W2Re2S7Se (Pm) was studied in PBE+D3(BJ), where its density equals 8.237 g/cm³, its mean distance to the nearest neighbour equals 2.401 Å, its lattice constant a equals 5.497 Å, its lattice constant b equals 3.144 Å, its lattice constant c equals 12.31 Å and its β of the conventional cell equals 98.53 °. InGaSSe (R3m) was studied in PET-OMAD-S+D3(BJ) (machine-learned potential), where its bulk modulus equals 36 GPa. The (110) surface of zinc-blende CdSe (F-43m) (8.7 Å film) was studied in DFT-LDA, where its calculated band gap equals 1.47 eV. Experimentally, bulk CdSe (sphalerite, F-43m) has a band gap of 1.7 eV (300 K, direct). SnGeSiN4(010) surface (P2_1/m) (6.3 Å thick) was studied in HSE03, where its calculated band gap equals 1.51 eV. Within r2SCAN meta-GGA, Ni2Cu5(100) surface (C2/m) (4.1 Å thick) is found to have a mean distance to the nearest neighbour of 2.407 Å, a distance between the film's outermost nuclei of 3.394 Å and a shortest distance between two atoms of 2.359 Å. VW2Ta3C6 (P-6) was studied in DFT (PBE), where its density of states within about 0.4 eV of the Fermi level equals 0.447 states/eV per atom. A two-dimensional structure of 1T-titanium(IV) telluride (P-3m1) (N = 2 layers) was studied in optB86b-vdW, where its calculated band gap equals 0.00 eV. As measured, bulk TiTe2 (P-3m1) has a band gap of 0 eV (metallic, no gap). TiZrO4 (P-421m) was studied in PET-OMat-S (machine-learned potential), where its volume equals 11.9 Å³ per atom.